Computed values

| formula | symmetry | case | functional | remark | result | observed |
|---|---|---|---|---|---|---|
| Sc$_3$ZrSb$_2$ | P$\bar{4}$m2, tetragonal | - | MVS | - | density of states N(E) averaged over approximately E$_F$ ± 0.4 eV 0.764 states/eV per atom | - |
| Rh$_2$Ir$_3$Pt$_3$ | C222, orthorhombic | - | DFT-r2SCAN | - | mean atomic volume 14.5 A^3/atom | - |
| inverse Heusler Fe$_2$CoSi | F$\bar{4}$3m, cubic | - | DFT-PBEsol | - | a-axis lattice constant 5.533 Å | a = 5.64 Å (polycrystal, 295 K, powder X-ray diffraction) |
| LaScAl$_2$ | Fm$\bar{3}$m, cubic | Ti-for-Sc substitution, site fraction 1/8 | DFT-HSE06 | doubtful: a missing or small moment may come from starting with too little spin, or none | ΔE$_{sub}$ 1.30 eV | - |
| GaAl5N4P2 | Cm | - | DFT-HSE06 | - | calculated largest energy gap near the Fermi level 1.173 eV; calculated ε(lowest unoccupied) − ε(highest occupied) 1.173 eV | - |
| MnNiZn$_6$ | P4/mmm, tetragonal | - | DFT-PBEsol | - | density of states N(E) averaged over approximately E$_F$ ± 0.4 eV 0.393 states/eV per atom; electron spin polarization in an energy window around E$_F$ -9.83 %; maximum atom-resolved spin moment 2.865 μ_B | - |
| LaIr2GaGe | P4/nmm | - | PET-OMat-S (machine-learned potential) | - | softest optical mode frequency at q = 0 (negative if unstable) 47.00 cm^-1 | - |
| InGa$_4$N$_5$ | Imm2, orthorhombic | Si-for-N substitution (next to 2 Ga and 2 In), site fraction 1/15 | DFT-HSE06 | - | ΔE$_{sub}$ 4.64 eV | - |
| Sc$_3$RuPt$_2$ (110) | P4/mmm, tetragonal | film thickness 7.0 Å | DFT-r2SCAN | - | E$_{surf}$ 1.71 J/m² | - |
| Sr$_2$Au$_3$Ga$_4$Bi | C222, orthorhombic | Zn-for-Au substitution (5-fold site), site fraction 1/9 | DFT-r2SCAN | - | density of states N(E) averaged over approximately E$_F$ ± 0.4 eV 0.339 states/eV per atom | - |
| 2H-Au | - | - | DFT-r2SCAN | - | a-axis lattice constant 2.892 Å; lattice parameter c 4.868 Å; density ρ 18.55 g/cm3; mean nearest-neighbour (NN) spacing 2.892 Å; average bond length from Au to its 12 closest atoms 2.922 Å | a = 2.9, c = 4.88 Å (diffraction); Au (fcc, Fm-3m): density = 19.29 g/cm³ (293 K) |
| PtAuSn$_4$ (101) | P4/mmm, tetragonal | film thickness 11.4 Å | DFT-r2SCAN | - | work function φ 4.21 eV | - |
| Ba2SrIn | I-4 | - | DFT-r2SCAN | - | density of states N(E) averaged over approximately E$_F$ ± 0.4 eV 1.167 states/eV per atom | - |
| Sc$_3$Si$_2$ | P4/mbm, tetragonal | Ni-for-Si substitution, site fraction 1/12 | r²SCAN+rVV10 | - | ΔE$_{sub}$ 1.10 eV | - |
| BaTeS3 | Pnma | Sr substituting for Ba, 12.5% Sr | DFT-HSE06 | - | a-axis lattice constant 7.537 Å; b-axis length 6.959 Å; lattice parameter c 11.01 Å; mean dopant-site bond length (CN = 9) 3.366 Å; ΔV$_{atom}$/V$_{atom}$ -0.820 % | - |
| La$_2$Ru$_2$GeSi | P4mm, tetragonal | - | optB88-vdW | - | calculated E$_g$ 0.00 eV | - |
| MgZn$_2$O$_3$ | P$\bar{3}$m1, trigonal | - | DFT-HSE06 | - | calculated largest energy gap near the Fermi level 3.406 eV; calculated ε(lowest unoccupied) − ε(highest occupied) 3.406 eV | MgZn2O3 (alloy, P63mc): band gap = 3.99 eV (film, optical transmission) |
| SrZn$_2$ (10$\bar{1}$0) | P6$_3$/mmc, hexagonal | film thickness 5.0 Å | DFT-PBEsol | - | mean nearest-neighbour (NN) spacing 2.771 Å; film thickness t from the outermost nuclear positions 3.779 Å; minimum interatomic distance 2.502 Å | - |
| VCr (111) | Fd$\bar{3}$m, cubic | film thickness 6.6 Å | DFT-PBEsol | - | work function φ 4.27 eV | - |
| Mg$_4$La$_3$ | I4/mmm, tetragonal | - | MACE-MPA-0 (machine-learned potential) | - | bulk modulus 30 GPa | - |
| BaAlSiF (100) | P4/nmm, tetragonal | film thickness 8.4 Å | DFT-PBEsol | - | IP 3.43 eV | - |
| L12 MnPd$_3$ | Pm$\bar{3}$m, cubic | neutral Mn vacancy, 32 atoms/cell | DFT-r2SCAN | - | density of states N(E) averaged over approximately E$_F$ ± 0.4 eV 0.753 states/eV per atom; electron spin polarization in an energy window around E$_F$ -26.64 %; net spin magnetisation per cell 36.99 μ_B; maximum atom-resolved spin moment 4.308 μ_B | - |
| Hg$_3$Zn$_5$S$_8$ | Pm, monoclinic | neutral S vacancy (site 7 of 8), 32 atoms/cell | DSH | - | calculated largest energy gap near the Fermi level 2.522 eV; calculated ε(lowest unoccupied) − ε(highest occupied) 2.522 eV | - |
| Pt$_2$ZnGa$_2$ (100) | P4/mbm, tetragonal | film thickness 6.9 Å | vdW-DF-C09 | - | density of states N(E) averaged over approximately E$_F$ ± 0.2 eV 0.308 states/eV per atom | - |